- cubic PbTiO3 (Pm-3m), started as Pmmm: SCAN mean atomic volume 12.2 Å^3/atom; vs observed: PbTiO3 (P4mm): volume = 12.66 Å³/atom (90 K, diffraction)